First-principles data

Hf3 O8 Zr1 in P-42m, No. 111 | r²SCAN (remark: without LO-TO splitting) | highest zone-center phonon frequency 729 cm-1
Mg2 Pb2 S3 Se1 in Cmm2, No. 35 | GAM (remark: without LO-TO splitting) | highest zone-center phonon frequency 288 cm-1
B2 WMo in Pm-3m | SevenNet-0 (machine-learned potential) (remark: without LO-TO splitting) | highest zone-center phonon frequency 103 cm-1
Al1 Pt4 Ti5 in P4/mmm, No. 123 | GGA-PBEsol (remark: without LO-TO splitting) | highest zone-center phonon frequency 325 cm-1
HfCoNiSi3 in R3m | PET-OMat-S (machine-learned potential) (remark: without LO-TO splitting) | highest zone-center phonon frequency 335 cm-1
VTiTaB3 in Imm2 | PET-OMat-S (machine-learned potential) (remark: without LO-TO splitting) | highest zone-center phonon frequency 652 cm-1
carbon dioxide in Pbcn, No. 60, 3 GPa | rVV10 (remark: without LO-TO splitting) | highest zone-center phonon frequency 2322 cm-1; vs expt.: CO2 (alpha-CO2 (cubic), Pa-3): highest zone-centre phonon 2344 cm⁻¹ (film, 65 K, infrared transmission spectroscopy)
IrCu4Al2 in R-3m | SevenNet-0 (machine-learned potential) (remark: without LO-TO splitting) | highest zone-center phonon frequency 373 cm-1